crystal & space group & theory & V/N [Å3/atom] & measured \\
\hline
HfZr$_2$N$_4$ & Pnma, No. 62 & r2SCANh & 11.9 & - \\
Rb2TcBr4Cl2 & I4/mmm & r2SCAN+rVV10 & 29.8 & - \\
titanium(III) phosphide & P6$_3$/mmc, No. 194 & r²SCAN & 15.5 & - \\
PdBe$_7$Sn$_8$As$_{16}$ & I$\bar{4}$, No. 82 & r2SCANh & 22.4 & - \\
Zr$_3$Ge$_2$ & P4/mbm, No. 127 & GGA-PBEsol & 18.9 & - \\
LiPa$_3$O$_8$ & C2, No. 5 & r²SCAN & 12.9 & - \\
K$_4$IrO$_5$ & C2, No. 5 & r²SCAN & 18.1 & - \\
CsWN$_2$ & Fd$\bar{3}$m, No. 227 & r²SCAN & 20.7 & - \\
CuGaGeTe$_4$ & I$\bar{4}$, No. 82 & r²SCAN & 29.6 & - \\
tetragonal potassium azide & - & r2SCAN+rVV10 & 15.8 & volume 16.62 Å³/atom (diffraction) \\
ZnWO4 & P2/c & r2SCAN+rVV10 & 10.8 & volume 11.03 Å³/atom (diffraction) \\
Hg27S26Cl & F-43m & HSEsol & 25.3 & - \\